GFN1-xTB (tight binding) gives MnP-type nickel monosilicide (remark: doubtful: it relaxed to a cell whose proportions differ from the given one's by over 8%) a V/N of 13.9 A^3/atom. When it is measured, the volume is 12.09 Å³/atom (diffraction). MACE-MPA-0 (machine-learned potential) gives Ta2GaAlCa2O10 in C2 a V/N of 13.3 A^3/atom. PET-MAD-S 1.6 (machine-learned potential) gives Zn2Be2TeSe3 in Pm (ε_biax = -2% in the (100) plane) a V/N of 20.6 A^3/atom. optPBE-vdW predicts that the rubidium mercury phosphide RbHgP in P4/nmm has a V/N of 29.3 A^3/atom. PET-OMAD-S (machine-learned potential) predicts that the barium tin sulfide Ba3SnS4 in Pmm2 has a V/N of 30.3 A^3/atom. SevenNet-0 (machine-learned potential) predicts that CsKSb2SSe3 in P1 (-1.5% biaxial strain in the (001) plane) has a V/N of 38.4 A^3/atom. LDA predicts that tetragonal potassium azide in I4/mcm has a V/N of 14.8 A^3/atom. In the lab, it shows a volume of 16.62 Å³/atom (diffraction). N12 gives the silver cadmium iridium hydride AgCdIrH6 in F-43m a V/N of 8.9 A^3/atom. HSE06 predicts that In4Au4Sc2YLa in C2/m has a V/N of 22.8 A^3/atom. PBEsol gives CaIrSn intermetallic in P4/nmm a V/N of 22.5 A^3/atom. rVV10 predicts that TiSn2Se4Te2 in C2/m (remark: doubtful: it relaxed to a cell whose proportions differ from the given one's by over 8%) has a V/N of 28.8 A^3/atom. PET-MAD-S 1.6 (machine-learned potential) predicts that Ca2CdWO6 in I4/m (at 6 GPa) has a V/N of 12.3 A^3/atom. HSE06 gives Pb4SeTe3 in P4/mmm a V/N of 33.4 A^3/atom. PBEsol gives rock-salt MgSe in Fm-3m (at 4.5 GPa) a V/N of 19.0 A^3/atom. PET-OMAD-S (machine-learned potential) gives ordered PdTe0.25Se1.75 in P3m1 a V/N of 19.7 A^3/atom. BEEF-vdW predicts that SnSbSe in Pmn21 has a V/N of 32.9 A^3/atom. PET-MAD-S 1.6 (machine-learned potential) gives ordered RbBr0.75I0.25 in Cmmm a V/N of 44.0 A^3/atom. r2SCAN+SOC predicts that ordered Si0.3Ge0.7 in R3m (ε_biax = +1% in the (0001) plane) has a V/N of 22.3 A^3/atom. PET-MAD-S 1.6 (machine-learned potential) predicts that ZrAuGa2 in P4/mmm (at 1.5 GPa) has a V/N of 17.2 A^3/atom. PBEsol predicts that InGaAl3As5 in Imm2 has a V/N of 23.8 A^3/atom. r2SCAN gives the lithium silver telluride LiAgTe in Cmme a V/N of 27.0 A^3/atom. r2SCAN predicts that alpha-cadmium sulfate (at 2 GPa) has a V/N of 11.9 A^3/atom. In experiments on CdSO4 (Pmn21) at ambient pressure, the volume is 12.12 Å³/atom (diffraction). r2SCAN gives Y3ScAu4 in P4/mmm a V/N of 22.1 A^3/atom. SevenNet-l3i5 (machine-learned potential) predicts that BeNa2I3Br in Cm has a V/N of 37.6 A^3/atom. r2SCAN predicts that half-Heusler SnPdHf has a V/N of 21.0 A^3/atom. Experimentally, SnPdHf (F-43m) has a volume of 20.83 Å³/atom (diffraction). PBEsol gives rhombohedral BaTiO3 in R3m (+1% uniaxial strain along [11-20]) a V/N of 12.7 A^3/atom. Experimentally, unstrained BaTiO3 (R3m) has a volume of 12.84 Å³/atom (diffraction). PBEsol gives the silver indium antimonide AgInSb in Ima2 a V/N of 22.7 A^3/atom. r2SCAN+D3(BJ) gives SnZrSSe3 in P3m1 a V/N of 25.2 A^3/atom. PET-OMAD-S (machine-learned potential) predicts that Mg5Y3 intermetallic in I4/mmm has a V/N of 25.3 A^3/atom. HSE06 gives PbSnSi2CGe3 in Cm a V/N of 22.0 A^3/atom. MS1 gives Ti2SiC in P4/mmm (uniaxially strained by +1% along [100]) a V/N of 13.4 A^3/atom. HSE06 gives SnAgCuBeTe4 in I-4 a V/N of 28.6 A^3/atom.